Calculated properties

CrTaO4 (space group P21/c, no. 14); HSE; computed band gap: 3.48 eV [measured: CrTaO4 (alloy, P42/mnm): band gap = 2.82 eV (UV-vis diffuse reflectance)]
Li3InH6 (space group P21/c); r²SCAN; nearest neighbours (Li–H): 1.87 Å; nearest neighbours (In–H): 1.92 Å
TlU(AsO4)2 (space group P-3m1, no. 164); r2SCAN+U shifted to the HSE06 gap; onset of direct absorption at 1 per μm: 3.91 eV; computed onset above band gap: 0.28 eV; onset of direct absorption at 10 per μm: 4.36 eV; direct absorption at 589 nm: 0.00 per μm; efficiency of an ideal solar cell 0.5 μm thick by direct absorption: 0.1 %
YFe2Ge2 (space group I4/mmm, no. 139); r²SCAN; resistivity times mean free path along worst axis: 20.7 ×10⁻¹⁶ Ω m²; spin polarisation of current: 64 %
YScRu4 (space group F-43m, no. 216); r²SCAN; interband ε2 (3 eV): 12; interband ε2 (5 eV): 7.6
LaY5S6 (space group C2/m, no. 12); r²SCAN; plasma frequency: 5.81 eV; rms Fermi velocity: 7.66 ×10⁵ m/s; resistivity times mean free path: 11.9 ×10⁻¹⁶ Ω m²; lowest plasma frequency: 5.72 eV; highest plasma frequency: 5.93 eV; resistivity times mean free path along best axis: 11.6 ×10⁻¹⁶ Ω m²
PuPt2In7 (space group I4/mmm, no. 139); r²SCAN; electrons per atom (filled shells, Pu 6d): 2.7; band centre from the Fermi level (filled shells, Pu 6d): -2.45 eV; electrons per atom (filled shells, Pu 5f): 5.4; band centre from the Fermi level (filled shells, Pu 5f): -0.86 eV; electrons per atom (filled shells, Pt 5d): 9.1; band centre from the Fermi level (filled shells, Pt 5d): -3.42 eV
Pa4CmO10 (space group R-3m); r²SCAN; formation energy: -3.85 eV/atom
AgSe4 (space group P21/c, no. 14); r2SCAN+rVV10; mean Bader basin volume (Ag): 19.9 Å³; mean Bader basin volume (Se): 25.9 Å³
Sr3In2Ga2 (space group C2/m, no. 12); r²SCAN; shear modulus: 24.8 GPa; Young's modulus: 60.6 GPa; Poisson ratio: 0.22; density: 4.82 g/cm³; hydrostatic bulk modulus: 35.8 GPa; universal anisotropy index: 0.67
TbPdSn (space group Pnma, no. 62); r²SCAN; interband ε2 (0.5 eV): 32; interband ε2 (0.75 eV): 19; interband ε2 (1 eV): 18; interband ε2 (1.25 eV): 19; interband ε2 (1.5 eV): 18; interband ε2 (2 eV): 13
Mg4Se3S (space group Pm-3m, no. 221); r²SCAN; bulk over shear modulus: 1.42; longitudinal sound speed: 5.91 km/s; transverse sound speed: 3.56 km/s; mean sound speed: 3.94 km/s; Debye temperature: 434 K; minimum lattice thermal conductivity: 0.99 W/(m K)
Fr3Ca2H7 (space group I4/mmm); r²SCAN; computed least direct gap: 3.17 eV; computed band gap with spin-orbit coupling: 3.14 eV; computed least direct gap with spin-orbit coupling: 3.14 eV
Pd8Sn (space group I4/mmm, no. 139); r²SCAN; electrons per atom (filled shells, Pd 4d): 9.3; band centre from the Fermi level (filled shells, Pd 4d): -2.53 eV; electrons per atom (filled shells, Sn 5s): 1.3; band centre from the Fermi level (filled shells, Sn 5s): -8.34 eV; electrons per atom (filled shells, Sn 5p): 2.4; band centre from the Fermi level (filled shells, Sn 5p): -4.25 eV
SrTe3O8 (space group P42/m, no. 84); r²SCAN; bulk modulus: 97 GPa
Ag6PtCl12 (space group R-3, no. 148); r2SCAN+rVV10; states at Fermi level with spin-orbit coupling: 0.45 per eV per atom